formula	space group	lab value	theory	result
8H-SiC	P63mc	SiC (3C, F-43m): smallest direct gap 6.0 eV (298 K); SiC (6H, P63mc): density 3.22 g/cm³ (ceramic, hot pressed, 92% 6H with minor other polytypes, minimal porosity)	HSE06	theoretical least direct gap 3.86 eV; density 3.24 g/cm³; energy above competing phases -276 meV/atom
AgInS2	P-4m2	AgInS2 (chalcopyrite, I-42d): band gap 1.87 eV (300 K), density 4.97 g/cm³	HSE06	theoretical least direct gap 1.33 eV; density 4.81 g/cm³; energy above competing phases 11 meV/atom
CoSb3	Im-3	band gap 0.04 eV (from Shubnikov-de Haas data, p-type)	HSE06	theoretical least direct gap 0.79 eV
manganese(II) tungstate	P2/c	-	r2SCAN+U	theoretical least direct gap 2.68 eV
PbBa₂O₃	P-1	-	HSE06	theoretical least direct gap 3.67 eV; density 6.43 g/cm³; energy above competing phases 40 meV/atom
PbCaSr	Pnma	-	HSE06	theoretical least direct gap 0.64 eV
monazite-type calcium selenate	-	-	HSE06	theoretical least direct gap 5.85 eV
Mg₃SeS₂	C2/c	-	HSE06	theoretical least direct gap 3.42 eV
yttrium vanadate	I4₁/amd	band gap 3.5 eV (host of activated phosphor), density 4.22 g/cm³ (298 K)	r2SCANh	theoretical least direct gap 4.26 eV; density 4.27 g/cm³; energy above competing phases -202 meV/atom
Cs₃P₂	C2/c	-	HSEsol	theoretical least direct gap 0.36 eV; density 4.15 g/cm³; energy above competing phases 20 meV/atom
BeCd₄Se₅	I-4	-	HSE06	theoretical least direct gap 1.92 eV; density 5.44 g/cm³; energy above competing phases 23 meV/atom
Cr4SnS8	F-43m	-	HSE06	theoretical least direct gap 0.91 eV
Pb₂TeSe	R-3m	PbSe0.5Te0.5 (alloy, Fm-3m): band gap 0.3 eV (300 K, optical gap)	HSE06	theoretical least direct gap 1.00 eV
Ca₃SbBO₃	P6₃/mmc	-	HSE06	theoretical least direct gap 3.22 eV; theoretical band gap with spin-orbit coupling 2.72 eV
Sn₃Ti₂O₁₀	Cmm2	-	HSE06	theoretical least direct gap 3.59 eV; theoretical band gap with spin-orbit coupling 3.60 eV
Ba₂GeP₂	P2₁/c	-	HSE06+D3	theoretical least direct gap 1.17 eV; density 4.86 g/cm³; energy above competing phases -23 meV/atom
trisodium antimonide	P6₃/mmc	band gap 1.1 eV (α), density 2.67 g/cm³ (hexagonal, calculated from crystal structure)	HSE06+D3	theoretical least direct gap 1.29 eV; density 2.98 g/cm³; energy above competing phases 23 meV/atom
CdGaSbSe	R3m	-	r2SCAN+rVV10	theoretical least direct gap 0.61 eV
Al₃ScN₄	Amm2	-	HSE06	theoretical least direct gap 4.38 eV
inverse spinel dizinc stannate	Imma	-	HSE06	theoretical least direct gap 2.86 eV
SrSeO4	P21/c	-	HSE06	theoretical least direct gap 5.99 eV
cadmium tetraphosphide	P4₁2₁2	CdP4 (P21/c): band gap 0.91 eV	r2SCAN+rVV10	theoretical least direct gap 1.30 eV
zinc blende magnesium sulphide	-	-	HSE06	theoretical least direct gap 4.59 eV
sulvanite NbCu₃Te₄	-	-	HSE06	theoretical least direct gap 2.01 eV